Crystal	Space group	System	Method	Remark	Result	observed
dibarium germanate (Ba2GeO4)	I4/mmm	-	r2SCAN meta-GGA	doubtful	lattice thermal conductivity κL along c at 300 K 3.687 W m⁻¹ K⁻¹	-
CsRbLi2HfSe4	P2	-	PET-OMAD-S+D3(BJ) (machine-learned potential)	-	E_form -1.30 eV atom⁻¹	-
disodium peroxide (NaO)	Immm	-	DFT (PBEsol)	-	me* 0.75 m_e	-
HfTa2Ru3	P4/mmm	lattice fixed to that of HfZr2Ru3	MS1	-	DOS within ~0.2 eV of EF 1.299 states/eV per atom	-
NbCu2Al3	P4/mmm	-	r2SCAN+SOC	-	calculated band-gap energy 0.00 eV	-
PtPdTe4	P-3m1	-	WC	-	calculated band-gap energy 0.00 eV	-
Ga4AlBP6	P3m1	-	DFT (PBEsol)	-	single-crystal elastic constant C13 46.44 GPa; single-crystal elastic constant C33 201.6 GPa; single-crystal elastic constant C44 49.36 GPa; Poisson's ratio from the Hill-averaged bulk and shear moduli 0.252; estimated Vickers hardness (empirical correlation) 8.242 GPa; polycrystalline longitudinal elastic wave velocity vl 6.662 km s⁻¹	-
SrYScTe4	P2/m	+0.8% biaxial strain in the (001) plane	DFT (PBEsol)	-	total energy per atom referenced to zero strain 0.881 meV/atom; average in-plane stress (tensile positive) 0.506 GPa	-
Hg2MgSe2Te	I-4m2	-	revPBE0	-	cell volume per atom 30.8 Å^3/atom	-
MoCo2	Cmcm	at 15 GPa	r2SCAN+rVV10+SOC	-	DOS within ~0.2 eV of EF 0.950 states/eV per atom	-
TiCu3Ga4	P4/mmm	-	SevenNet-l3i5 (machine-learned potential)	without LO-TO splitting	highest optical phonon frequency at Γ 221 1/cm	-
2H-tantalum(IV) selenide	-	+2.25% shear deformation between [1-100] and [0001]	rev-vdW-DF2	-	lowest optical phonon frequency at Γ (imaginary shown as negative) 15.09 1/cm	-
Ca2AgAlTe4	I-42m	-	PET-OMAD-S (machine-learned potential)	-	E_form -0.77 eV atom⁻¹	-
RbAu	P-6m2	-	MS1	-	cell volume per atom 44.7 Å^3/atom	RbAu (Pm-3m): volume 34.64 Å³/atom (diffraction)
NiAl2	Fm-3m	-	DFT-LDA	without LO-TO splitting	highest optical phonon frequency at Γ 325 1/cm	-
MgPbSi2Sb4	I-4	-	HSE06 hybrid DFT	-	DOS within ~0.2 eV of EF 0.092 states/eV per atom	-
reidite (ZrSiO4)	I41/a	+0.8% biaxial strain in the (001) plane	GLLB-SC	-	calculated band-gap energy 7.42 eV	unstrained ZrSiO4 (I41/amd): band gap 7.1 eV (estimate from synchrotron-excited luminescence spectra)
Y2Rh	R-3m	lattice fixed to that of La2Rh	r2SCAN meta-GGA	doubtful: it relaxed to a cell whose proportions differ from the given one's by over 8%	DOS within ~0.2 eV of EF 0.863 states/eV per atom; mean Fermi velocity ⟨vF⟩ 3.603 10⁵ m/s	-
aluminium monotelluride (AlTe)	P-3m1	-	r2SCAN+D3(BJ)	without LO-TO splitting	highest optical phonon frequency at Γ 444 1/cm	-
vacancy-ordered double perovskite cesium hexabromotellurate(IV)	Fm-3m	-	PBEsol+D3(BJ)	-	directionally averaged hole effective mass (harmonic mean) 1.095 m_e	-
CuAu-I ordered InGaAs2	P-4m2	-	r2SCAN meta-GGA	without LO-TO splitting	highest optical phonon frequency at Γ 243 1/cm	-
HfNbCSn	P-6m2	lattice fixed to that of VNbCSn	DFT (PBEsol)	-	DOS within ~0.2 eV of EF 0.513 states/eV per atom	-
RuAsTe	P21/c	-	r2SCAN meta-GGA	-	lowest optical phonon frequency at Γ (imaginary shown as negative) 100.9 1/cm	-
B2NP	Pmn21	uniaxial strain ε = -0.75% along [010]	PET-OMat-S (machine-learned potential)	-	cell volume per atom 8.6 Å^3/atom	-
SrYGa	I4/mmm	-	PET-OMAD-S (machine-learned potential)	-	G_VRH 17.24 GPa; VRH-averaged elastic modulus E 44.09 GPa; single-crystal elastic constant C11 59.63 GPa; single-crystal elastic constant C12 11.72 GPa; single-crystal elastic constant C13 24.49 GPa; single-crystal elastic constant C33 59.72 GPa	-
CaZnSi2N4	I-4	-	r2SCAN meta-GGA	-	lowest optical phonon frequency at Γ (imaginary shown as negative) 172.9 1/cm; ε∞ (isotropic average) 4.949; mean long-wavelength refractive index 2.225; optical birefringence (extraordinary minus ordinary) -0.051	-
P2Se	P21/m	+1.5% isotropic strain within the (001) plane	r2SCAN+D3(BJ)	-	lattice parameter a 5.363 Å; b-axis lattice constant 3.427 Å; unit-cell parameter c 7.379 Å; volumetric mass density 3.623 g/cc; mean NN distance 2.276 Å; minimum distance from Se to its nearest neighbors 2.325 Å	-
Ba2PtGa	R3m	-	r2SCAN meta-GGA	without LO-TO splitting	highest optical phonon frequency at Γ 166 1/cm	-
Ca2ScO3Cl	P4/nmm	lattice fixed to that of Sr2ScO3Cl	r2SCAN+D3(BJ)-ATM	-	lowest optical phonon frequency at Γ (imaginary shown as negative) -121.7 1/cm; ε∞ (isotropic average) 3.481; mean long-wavelength refractive index 1.866; optical birefringence (extraordinary minus ordinary) -0.032	-
Pt3Al	Pm-3m	-1.6% isotropic strain within the (110) plane	CHGNet 0.3.0 (machine-learned potential)	-	cell volume per atom 15.0 Å^3/atom	-
Ba2RuZnO6	Fm-3m	+2% uniaxial strain along [111]	PBEsol+SOC	not the ground state	DOS within ~0.2 eV of EF 0.524 states/eV per atom; max. atomic spin moment ms 1.185 μ_B; maximum magnitude of the site-projected orbital moment 0.061 μ_B	-
Mg2PSb3	Cmc21	-	r2SCAN+D4	doubtful	ε∞ (isotropic average) 13.81; mean long-wavelength refractive index 3.716	-